Calculations on NaCl-type BaTe with r2SCAN meta-GGA yield an atomic volume of 44 Å³/atom. Experimentally, it has a volume of 42.62 Å³/atom (diffraction). With PET-OMAD-S (machine-learned potential), we obtain for 3R-GaCuO2 (at a pressure of 2.5 GPa) an atomic volume of 11 Å³/atom. Measurements on GaCuO2 (R-3m) at ambient pressure find a volume of 11.32 Å³/atom (diffraction). Calculations on Fe (No. 225) with MACE-MPA-0 (machine-learned potential) yield an atomic volume of 10 Å³/atom. Measurements on Fe (Im-3m) find a volume of 11.73 Å³/atom (diffraction). Calculations on wurtzite CdS (No. 186) with PET-OMat-S (machine-learned potential) yield an atomic volume of 26 Å³/atom. In the lab, it shows a volume of 25.12 Å³/atom (diffraction). With PET-OMAD-S (machine-learned potential), we obtain for RhAl5Sc2 (No. 139) an atomic volume of 16 Å³/atom. With r2SCAN meta-GGA, we obtain for C15 V2Ta (No. 227) (at a pressure of 4 GPa) an atomic volume of 15 Å³/atom. In the lab, V2Ta (Fd-3m) at ambient pressure shows a volume of 15.29 Å³/atom (diffraction). Calculations on B2 AlRu (at a pressure of 2.5 GPa) with DFT (PBEsol) yield an atomic volume of 13 Å³/atom. In the lab, AlRu (Pm-3m) at ambient pressure shows a volume of 13.39 Å³/atom (diffraction). Calculations on Ti2HfC3 (I4/mmm) with PET-MAD-S 1.6 (machine-learned potential) yield an atomic volume of 11 Å³/atom. With DFT (PBEsol), we obtain for PbAu3 (No. 221) an atomic volume of 19 Å³/atom. With PET-OMAD-S+D3(BJ) (machine-learned potential), we obtain for B2AsSb (No. 115) (biaxially strained by -0.75% in the (001) plane) an atomic volume of 15 Å³/atom. With PBEsol+D3(BJ), we obtain for zinc-blende BP (-1.5% strain applied along the [110] axis) an atomic volume of 11 Å³/atom. As measured, unstrained BP (F-43m) has a volume of 11.77 Å³/atom (diffraction). Calculations on rock-salt ZnO with DFT (PBE) yield an atomic volume of 10 Å³/atom. Measurements on ZnO (P63mc) find a volume of 11.90 Å³/atom (293 K, diffraction). Calculations on hexagonal close-packed Lu with DFT (PBEsol) yield an atomic volume of 28 Å³/atom. Experiment gives it a volume of 29.50 Å³/atom (diffraction). Calculations on D022 Al3Ti (-0.8% strain applied along the [001] axis) with DFT-LDA yield an atomic volume of 15 Å³/atom. With SCC-DFTB (tight binding), we obtain for Si (at a pressure of 4.5 GPa) an atomic volume of 19 Å³/atom. In the lab, Si (Fd-3m) at ambient pressure shows a volume of 20.02 Å³/atom (300 K, diffraction). With PET-OMat-S (machine-learned potential), we obtain for AuIr (No. 187) an atomic volume of 16 Å³/atom.